## rock salt tantalum monocarbide (Fm$\bar{3}$m, no. 225)
r²SCAN results
length of lattice vector a: 4.468 angstrom
measured: a = 4.454 Å (NaCl type, powder, 300 K, X-ray diffraction)

## monoclinic InSe (C2/m), sheet, 1 layer
PBE+D3(BJ) results
EA: 3.68 eV
measured: InSe (layered, R3m): electron affinity = 4.45 eV (few layers)

## tetragonal TiNbO$_4$ (I$\bar{4}$m2, no. 119)
PBEsol results
V/N: 12.1 Å3/atom

## orthorhombic chromium monoboride(001) surface, 8.7 Å film
r²SCAN results
remark: doubtful
magnetic moment per atom: 0.25 μ_B/atom

## vanadium monoselenide, thin film exposing the (11$\bar{2}$0) face, about 7 Å thick, with S for the outermost Se
PBE results
work function: 4.39 eV

## trigonal MgCdPI (P3m1, no. 156), neutral $\mathrm{V_{P}}$, under -1% of biaxial strain in the (0001) plane (on the ordered crystal's own axes), 36-atom cell
LDA results
calculated largest eigenvalue gap in the neighborhood of the Fermi level: 0.645 eV
calculated HOMO-LUMO energy gap ΔE$_{HL}$: 0.000 eV

## orthorhombic TiNiGeSi(100) surface (Pmn2$_1$, no. 31), 7.7 Å film
RPBE results
calculated band gap: 0.00 eV

## WNbTe4 (P-6m2), neutral tungsten-on-niobium antisite defect (W_{Nb}), 24-atom cell
rev-vdW-DF2 results
average outward breathing displacement of the defect's nearest neighbours: -0.054 angstrom
maximum host-atom displacement Δr$_{max}$: 0.129 angstrom

## hausmannite (trimanganese tetroxide), neutral $\mathrm{H_{i}}$, 28-atom cell, O-rich
PW91 results
remark: doubtful: it includes the strain energy of another functional's geometry
ΔE$_f$: 1.05 eV

## hexagonal Hf$_3$Sb$_2$S$_3$(10$\bar{1}$0) surface (P$\bar{6}$2m, no. 189), 6.2 Å film
vdW-DF-cx results
remark: doubtful: it includes the strain energy of another functional's geometry
E$_{surf}$: 1.58 J/m^2

## orthorhombic PdNiSi$_2$ (Pmc2$_1$, no. 26)
PBEsol results
length of lattice vector a: 3.376 angstrom
lattice parameter b: 5.839 angstrom
c-axis length: 5.346 angstrom
crystal density: 6.974 g/cc
average nearest-neighbor distance: 2.326 angstrom
closest atom–atom distance: 2.303 angstrom

## LuNiP (F-43m), (110) surface, 8.2 Å film
PET-OMat-S+D3(BJ) (machine-learned potential) results
E$_{surf}$: 1.81 J/m^2

## orthorhombic ordered NiGe$_{0.25}$Si$_{0.75}$ (Pmm2, no. 25), $\mathrm{As_{Si}}$ (next to 6 Ni and 4 Si), 16.7% As
LAK results
density of states N(E) averaged over approximately E$_F$ ± 0.4 eV: 0.349 states/eV per atom

## monoclinic TiHf$_2$NbC$_4$ (C2/m, no. 12)
PBEsol results
closest atom–atom distance: 2.208 angstrom

## trigonal lithium aluminum disulfide(11$\bar{2}$0) surface (P3m1, no. 156), 9.4 Å film
HSE06@PBE results
EA: 3.33 eV

## InGa2N3 (P3m1)
LDA results
calculated largest eigenvalue gap in the neighborhood of the Fermi level: 0.443 eV
calculated HOMO-LUMO energy gap ΔE$_{HL}$: 0.443 eV